DFT results

At the HISS+SOC level, the (100) surface of CsRb4Br5 in I4/mmm (9.8 Å film) shows an electron affinity of 1.33 eV.
According to v2-sregTM, AlHf3C in Cmcm has a near-Fermi-level density of states (DOS, window half-width ≈ 0.4 eV) of 0.542 states/eV per atom.
According to HSE03, a (010)-oriented surface of AuLaS2 in C2/m (slab thickness = 11.5 Å) has an ionisation energy of 5.43 eV.
According to MS-PBEl, a (11-20)-oriented surface of AlW2 in P-3m1 (slab thickness = 13.3 Å) has a near-Fermi-level density of states (DOS, window half-width ≈ 0.2 eV) of 0.634 states/eV per atom.
According to PBEsol, a neutral Nb-site vacancy (V_Nb) (site 4 of 6) in PtRuNb14 in Cmmm (periodic cell with 32 atoms) has a near-Fermi-level density of states (DOS, window half-width ≈ 0.4 eV) of 1.007 states/eV per atom.
At the r2SCAN level, a neutral Ni-on-Sn antisite defect (Ni_Sn) in SnNiFeO4 in Imma (28-atom host supercell, chemical potentials taken from the elemental phases) (remark: doubtful: the run may have ended in a false, metastable or unconverged electronic or spin state) shows an energy of formation of -0.02 eV.
In the lab, TeO2 (P41212) shows a smallest direct gap of 3.79 eV (alpha-TeO2 (paratellurite), powder, diffuse reflectance spectroscopy). At the mBEEF level, α-TeO2 in P41212 shows a computed min. direct gap of 3.373 eV.
At the LDA level, a (11-20)-oriented surface of pilsenite (Bi4Te3) (slab thickness = 11.2 Å) shows a workfunction of 4.56 eV.